First-principles data

Compound, Space group, System, Method, Remark, Result, experiment
In3AuAl3Ge2, P-62m, +1.2% biaxial strain in the (10-10) plane, PBEsol, -, density of states N(E) averaged over approximately EF ± 0.2 eV 0.378 states/eV per atom; average in-plane stress (tensile positive) 1.389 GPa, -
tetragonal HfMn2Zn3, "P4/mmm, No. 123", at the lattice parameters of HfTi2Zn3, PBEsol, -, density of states N(E) averaged over approximately EF ± 0.2 eV 0.642 states/eV per atom; spin polarization around the Fermi energy -18.27 %; Voigt–Reuss–Hill shear modulus 37.30 GPa; Hill-averaged Young's modulus 96.11 GPa; elastic stiffness coefficient c11 87.58 GPa; elastic stiffness coefficient c12 69.61 GPa, -
V2WC2, Cmc21, -, WC, -, density of states N(E) averaged over approximately EF ± 0.2 eV 0.550 states/eV per atom, -
rhombohedral MgZnPt3Si, "R3m, No. 160", -, HSE06, doubtful, density of states N(E) averaged over approximately EF ± 0.2 eV 0.139 states/eV per atom, -
TaNiGe, P-62m, -, LDA (VWN), -, density of states N(E) averaged over approximately EF ± 0.2 eV 0.769 states/eV per atom, -
tetragonal Ir3Pt2Al5, "P4/mmm, No. 123", -, PBEsol, -, density of states N(E) averaged over approximately EF ± 0.2 eV 0.248 states/eV per atom, -
YRh3B2, P6/mmm, -, r²SCAN, -, density of states N(E) averaged over approximately EF ± 0.2 eV 0.386 states/eV per atom; Voigt–Reuss–Hill shear modulus 115.9 GPa; Hill-averaged Young's modulus 296.5 GPa; elastic stiffness coefficient c11 404.2 GPa; elastic stiffness coefficient c12 116.8 GPa; elastic stiffness coefficient c13 163.4 GPa, -
trigonal La2Cu6In, "P-3m1, No. 164", -, r²SCAN, -, density of states N(E) averaged over approximately EF ± 0.2 eV 0.514 states/eV per atom, -
NiCu7, I4/mmm, -, PBEsol, -, density of states N(E) averaged over approximately EF ± 0.2 eV 0.390 states/eV per atom; Voigt–Reuss–Hill shear modulus 64.68 GPa; Hill-averaged Young's modulus 172.9 GPa; elastic stiffness coefficient c11 223.9 GPa; elastic stiffness coefficient c12 147.2 GPa; elastic stiffness coefficient c13 156.7 GPa, -
tetragonal Lu4CuIn3, "P4/mmm, No. 123", -, r²SCAN, -, density of states N(E) averaged over approximately EF ± 0.2 eV 0.590 states/eV per atom, -
L12 Fe3Ga, Pm-3m, -1% uniaxial strain along [110], optB88-vdW+SOC, -, density of states N(E) averaged over approximately EF ± 0.2 eV 0.574 states/eV per atom; largest local spin magnetic moment μ_spin 2.321 μ_B; highest atom-resolved orbital moment mL in absolute value 0.065 μ_B, unstrained Fe3Ga (Fm-3m): ordered moment = 1.7 μB (for Fe)
trigonal CoPd3Sn4, "P-3m1, No. 164", -, PBEsol, -, density of states N(E) averaged over approximately EF ± 0.2 eV 0.512 states/eV per atom; Voigt–Reuss–Hill shear modulus 44.93 GPa; Hill-averaged Young's modulus 120.6 GPa; elastic stiffness coefficient c11 164.3 GPa; elastic stiffness coefficient c12 114.8 GPa; elastic stiffness coefficient c13 92.53 GPa, -
Sb3Se4, R-3m, -, r²SCAN+rVV10, -, density of states N(E) averaged over approximately EF ± 0.2 eV 0.405 states/eV per atom, -
orthorhombic Fe3Pd3Pt2, "Pmmm, No. 47", -, WC, -, density of states N(E) averaged over approximately EF ± 0.2 eV 0.737 states/eV per atom; spin polarization around the Fermi energy -49.50 %; largest local spin magnetic moment μ_spin 3.293 μ_B, -
rhombohedral Ti2FeCoSb2, "R3m, No. 160", -, r²SCAN, doubtful, density of states N(E) averaged over approximately EF ± 0.2 eV 0.480 states/eV per atom; spin polarization around the Fermi energy -87.73 %; largest local spin magnetic moment μ_spin 1.853 μ_B, -
RhCu7, P-6m2, at 10 GPa, WC, -, density of states N(E) averaged over approximately EF ± 0.2 eV 0.375 states/eV per atom, -